Relaxed structures from a DFT study of 2H-WSe2 (P63/mmc) with O on 6.25% of the Se sites (2.0×10²¹ cm⁻³); bulk layered crystal, periodic array of neutral dopants, at the undoped r2SCAN+rVV10 lattice

They can include metastable forms, forms that only their symmetry keeps from distorting, and reference structures, such as a clean host or a free molecule. Many lattices were held, and may come from another functional.

A doped cell (W8Se15O), relaxed in r2SCAN+rVV10 on the undoped crystal's lattice:
{"group": "P3m1", "cell": {"a": 6.6, "c": 13.151}, "sites": [["O", "1b", "1/3", "2/3", 0.6691], ["Se", "1a", 0, 0, 0.1254], ["Se", "1a", 0, 0, 0.3792], ["Se", "1b", "1/3", "2/3", 0.8852], ["Se", "3d", 0.0008, 0.5004, 0.3792], ["Se", "3d", 0.3345, 0.1673, 0.6219], ["Se", "3d", 0.3381, 0.169, 0.873], ["Se", "3d", 0.5002, 0.0005, 0.1255], ["W", "1a", 0, 0, 0.7478], ["W", "1b", "1/3", "2/3", 0.2519], ["W", "3d", 0.0169, 0.5084, 0.7494], ["W", "3d", 0.3333, 0.1667, 0.2524]]}
